Simulation summary

Crystal  Symmetry  Case  Functional  Remark  Result  observed
Sn3Si4C3  Cm  -  DFT (PBEsol)  -  mean atomic volume 16.3 A^3/atom  -
monoclinic VScO4  P2/c  -2.4% uniaxial strain parallel to [010]  hybrid DFT (HSE06)  -  calculated energy gap 3.35 eV  unstrained VScO4 (I41/amd): optical gap = 3.49 eV (77 K, lowest band of the luminescence excitation spectrum)
orthorhombic PdRb2TeSe  Imm2  -  hybrid DFT (HSE06)  -  calculated energy gap 1.43 eV  -
tetragonal ZnMoTa2  P4/mmm  -  hybrid DFT (HSE06)  doubtful  mean Fermi velocity ⟨vF⟩ 4.757 10⁵ m/s  -
triclinic BaBO3  P1  -  DFT (r2SCAN)  -  Hill shear modulus 18.76 GPa; modulus of elasticity (Hill average) 48.72 GPa; ν (Hill average) 0.299; longitudinal sound velocity vl (polycrystalline) 3.970 km s⁻¹; polycrystalline transverse sound velocity 2.127 km s⁻¹  -
tetragonal CoTa2  I4/mcm  -3% isotropic strain within the (001) plane  BEEF-vdW  -  lowest zone-center optical phonon frequency (negative if imaginary) 106.8 1/cm  -
tetragonal ZrCl4  I-42m  external pressure of 4 GPa  HSE06+D3  without LO-TO splitting  highest Γ-point phonon frequency 424 1/cm  -
tetragonal GaInCu2Te4  I-42m  +1.5% isotropic strain within the (001) plane  r2SCAN0  -  calculated smallest direct gap 1.433 eV  GaInCu2Te4 (alloy, I-42d): band gap = 1.27 eV (film, optical absorption)
monoclinic SnHgLi2SSe3  Cm  -  DFT (r2SCAN)  -  electron band mass 0.18 m0  -
tetragonal Ag4NaBr5  I4/mmm  +0.8% isotropic strain within the (001) plane  vdW-DF-C09  -  mean atomic volume 23.4 A^3/atom  -
Sn2TiS3Se3  P3m1  at 1 GPa  rVV10  -  lowest zone-center optical phonon frequency (negative if imaginary) 23.39 1/cm  -
trigonal SnGeSiO6  P312  -4.5% isotropic strain within the (0001) plane  hybrid DFT (HSE06)  -  mean atomic volume 9.0 A^3/atom  -
monoclinic PbCa2SrTeSe3  Pm  -  evGW0@r2SCAN  -  calculated smallest direct gap 3.347 eV  -
cubic BiHgBaNa  F-43m  -  DFT (PBEsol)  without LO-TO splitting  highest Γ-point phonon frequency 120 1/cm  -
Y2NbVO8  I-4  -  PET-OMat-S (machine-learned potential)  -  elastic-constant Debye temperature TD 390.9 K  -
tetragonal RhLaMgSi2  I-4m2  -  hybrid DFT (HSE06)  -  calculated energy gap 0.00 eV  -
4Hb-TaS2  P63/mmc  -  rVV10  -  mean atomic volume 19.7 A^3/atom  TaS2 (Fmm2): volume = 35.06 Å³/atom (diffraction)
monoclinic ordered GaP0.5Sb0.5  Cm  at the lattice parameters of Ga2AsSb  DFT (PBEsol)  -  calculated energy gap 0.00 eV  -
In2Al3N5  R3m  +1% biaxial strain in the (0001) plane  hybrid DFT (HSE06)  -  calculated smallest direct gap 2.134 eV  -
Na2Ca2SbBi  P4mm  -  DFT (PBEsol)  -  lowest zone-center optical phonon frequency (negative if imaginary) -31.86 1/cm  -
monoclinic ZnRh2Ba  C2/m  -  hybrid DFT (HSE06)  -  calculated energy gap 0.00 eV  -
orthorhombic Co2PtFe3  Cmmm  -  MACE-MPA-0 (machine-learned potential)  doubtful: it relaxed to a cell whose proportions differ from the given one's by over 8%  mean atomic volume 12.5 A^3/atom  -
tetragonal BNbO4  I-4  -  PET-OMat-S (machine-learned potential)  without LO-TO splitting  highest Γ-point phonon frequency 1102 1/cm  -
trigonal Al3Cu2Mo3  P3m1  -  DFT (r2SCAN)  -  DOS within ~0.2 eV of EF 0.633 states/eV per atom  -
monoclinic PbZnSn4S2Te4  Cm  -  DFT (PBEsol)  -  hole effective mass mh* harmonically averaged over directions 0.331 m0; Hill shear modulus 13.26 GPa; modulus of elasticity (Hill average) 34.04 GPa; ν (Hill average) 0.284; longitudinal sound velocity vl (polycrystalline) 2.645 km s⁻¹  -
BaTiAs2  P63/mmc  on the lattice of BaHfAs2  DFT (r2SCAN)  -  DOS within ~0.2 eV of EF 0.252 states/eV per atom  -
tetragonal Sr2Si3Al5  P-4m2  -  PET-MAD-S 1.6 (machine-learned potential)  without LO-TO splitting  highest Γ-point phonon frequency 364 1/cm  -
tetragonal GaCuTa4  I422  -  r2SCAN-L  -  mean atomic volume 16.4 A^3/atom  -
tetragonal PdTa  P4/nmm  -3% isotropic strain within the (001) plane  HISS  -  lowest zone-center optical phonon frequency (negative if imaginary) 143.1 1/cm  -
orthorhombic InCuRhMg  Pmmm  -  DFT (r2SCAN)  -  mean atomic volume 15.7 A^3/atom  -
rhombohedral GaCdSbS  R3m  ε_biax = -2.4% in the (11-20) plane, all other strains zero  MS-PBEl  -  strain energy per atom 12.91 meV per atom; average of the two in-plane principal stresses (tension taken as positive) -3.263 GPa  -
monoclinic WYMgBaO6  Cm  -  DFT (r2SCAN)  -  average distance from the Ba site to its 5 nearest neighbors 2.662 Å  -